Simulation summary

DFT (PBEsol) predicts that vacancy-ordered double perovskite cesium hexaiodotellurate (at 1.5 GPa) (remark: without LO-TO splitting) has a highest zone-center phonon frequency of 172 cm⁻¹.
PET-OMAD-S (machine-learned potential) predicts that niobium phosphide [#187] (remark: without LO-TO splitting) has a highest zone-center phonon frequency of 364 cm⁻¹. When NbP (I41md) is measured, the highest zone-centre phonon is 391 cm⁻¹ (single crystal, Raman at room temperature).
PET-MAD-S 1.6 (machine-learned potential) gives the Au-Ag-Cd compound AuAg2Cd [#164] (remark: without LO-TO splitting) a highest zone-center phonon frequency of 156 cm⁻¹.
DFT (PBEsol) gives rock-salt lithium hydride (at 5 GPa) (remark: without LO-TO splitting) a highest zone-center phonon frequency of 742 cm⁻¹. As measured, LiH (Fm-3m) at ambient pressure has a highest zone-centre phonon of 592 cm⁻¹ (zone-centre TO phonon).
DFT (PBEsol) gives rubidium azide [#123] (at 8 GPa) (remark: without LO-TO splitting) a highest zone-center phonon frequency of 2238 cm⁻¹. Experiment gives RbN3 (I4/mcm) at ambient pressure a highest zone-centre phonon of 2008 cm⁻¹ (infrared).
PET-MAD-S 1.6 (machine-learned potential) gives HfNbC (hafnium niobium carbide) [#160] (remark: without LO-TO splitting) a highest zone-center phonon frequency of 584 cm⁻¹.
DFT (r2SCAN) gives tetragonal diplatinum silicide (+1.5% biaxial strain in the (001) plane) (remark: without LO-TO splitting) a highest zone-center phonon frequency of 320 cm⁻¹.
DFT (PBEsol) gives wurtzite ZnS [P63mc] (+1% uniaxial strain along [0001], other dimensions held) (remark: without LO-TO splitting) a highest zone-center phonon frequency of 332 cm⁻¹. Measurements on unstrained ZnS (F-43m) find a highest zone-centre phonon of 278 cm⁻¹ (at 16 K, by Raman scattering).